Ti (Im-3m): theory against experiment

Lattice constant a: lab: 3.307 Å (β) | calculated: PBE 3.253 Å; LDA 3.162 Å; PBEsol 3.207 Å; r2SCAN 3.254 Å
Bulk modulus: lab: 89.6 GPa (β, adiabatic, just above the α-β transformation temperature) | calculated: SevenNet-0 (machine-learned potential) 93.48 GPa; r2SCAN 101.2 GPa; EAM (force field) 112.9 GPa; r2SCAN+rVV10 102.4 GPa
Density: lab: 4.35 g/cm³ (β (bcc)); 4.4 g/cm³ (β, bcc, high-temperature phase); 4.32 g/cm³ (β, high-temperature phase, measurement temperature unclear) | calculated: LDA 5.03 g/cm³; PBE 4.61 g/cm³; r2SCAN 4.615 g/cm³; PBEsol 4.817 g/cm³
Volume: lab: 17.68 Å³/atom (298 K, diffraction) | calculated: revPBE 17.6 Å³/atom; vdW-DF3-opt1 16.51 Å³/atom; optB86b-vdW 16.71 Å³/atom; MS-B86bl 17.28 Å³/atom; HSE06 17.2 Å³/atom; PBEsol 16.51 Å³/atom; LDA 15.85 Å³/atom; GFN1-xTB (tight binding) 17.75 Å³/atom; r2SCAN 17.21 Å³/atom; spline MEAM (force field) 17.51 Å³/atom; r2SCAN+D3(BJ) 16.77 Å³/atom; PBE+SOC 17.19 Å³/atom; optB88-vdW 16.96 Å³/atom; PBE 17.24 Å³/atom
Shear modulus: lab: 15.3 GPa (β (bcc), 1273 K, average computed from measured single-crystal constants) | calculated: r2SCAN+rVV10 10.96 GPa; r2SCAN 12.24 GPa; SevenNet-0 (machine-learned potential) 7.1 GPa
Band gap: lab: 0 eV (β (bcc), metallic, no gap) | calculated: LDA 0.00 eV; PBE+rVV10L 0.00 eV; r2SCAN+D3(BJ) 0.00 eV; AM05+SOC 0.00 eV; r2SCAN 0.00 eV; BLYP 0.00 eV; PBEsol 0.00 eV; SCAN 0.00 eV; LDA (VWN) 0.00 eV; HSE06 0.00 eV; MS-B86bl 0.00 eV; vdW-DF-cx 0.00 eV; PBEsol+SOC 0.00 eV; PBE 0.00 eV